Simulation summary

With LDA, we obtain for CdMg2O4Zn (P4/mmm) (remark: without LO-TO splitting) a maximum zone-center phonon frequency (no LO-TO splitting) of 588 cm-1.
Calculations on Ti3Nb3Ga2 (Pmm2) with PET-MAD-S 1.6 (machine-learned potential) (remark: without LO-TO splitting) yield a maximum zone-center phonon frequency (no LO-TO splitting) of 295 cm-1.
Calculations on Ti3Ir3Ge2Si (P3) with MACE-MPA-0 (machine-learned potential) (remark: doubtful; without LO-TO splitting) yield a maximum zone-center phonon frequency (no LO-TO splitting) of 388 cm-1.
Calculations on lithium indium oxide (LiInO2) (R-3m) with PBE (remark: without LO-TO splitting) yield a maximum zone-center phonon frequency (no LO-TO splitting) of 472 cm-1.
With r2SCAN, we obtain for tetragonal silicon disulfide (-4.5% strain along [100], no Poisson relaxation) (remark: without LO-TO splitting) a maximum zone-center phonon frequency (no LO-TO splitting) of 559 cm-1. Experimentally, unstrained SiS2 (bulk chain structure of edge-sharing tetrahedra, Ibam) has a highest zone-centre phonon of 630 cm⁻¹ (Raman).
Calculations on zinc selenide (ZnSe) (P4/nmm) (-3% biaxial strain parallel to (001)) with PBE+D3(BJ) (remark: without LO-TO splitting) yield a maximum zone-center phonon frequency (no LO-TO splitting) of 253 cm-1. As measured, unstrained ZnSe (zincblende, F-43m) has a highest zone-centre phonon of 207 cm⁻¹ (Raman scattering).
With SevenNet-0 (machine-learned potential), we obtain for Cs2CuSbF6 (P4/mmm) (remark: without LO-TO splitting) a maximum zone-center phonon frequency (no LO-TO splitting) of 335 cm-1.
With MACE-MPA-0 (machine-learned potential), we obtain for Be2Cd4S3Se3 (P3m1) (remark: without LO-TO splitting) a maximum zone-center phonon frequency (no LO-TO splitting) of 546 cm-1.
With PBEsol, we obtain for L12 Pd3Au (Pm-3m) (remark: without LO-TO splitting) a maximum zone-center phonon frequency (no LO-TO splitting) of 204 cm-1.
Calculations on spinel ZnIn2O4 (Fd-3m) with PET-OMat-S (machine-learned potential) (remark: without LO-TO splitting) yield a maximum zone-center phonon frequency (no LO-TO splitting) of 554 cm-1.
With PET-OMat-S (machine-learned potential), we obtain for AgCdN (P63/mmc) (remark: without LO-TO splitting) a maximum zone-center phonon frequency (no LO-TO splitting) of 350 cm-1.
With PET-OMat-S (machine-learned potential), we obtain for O6SnWYb (P4mm) (remark: without LO-TO splitting) a maximum zone-center phonon frequency (no LO-TO splitting) of 843 cm-1.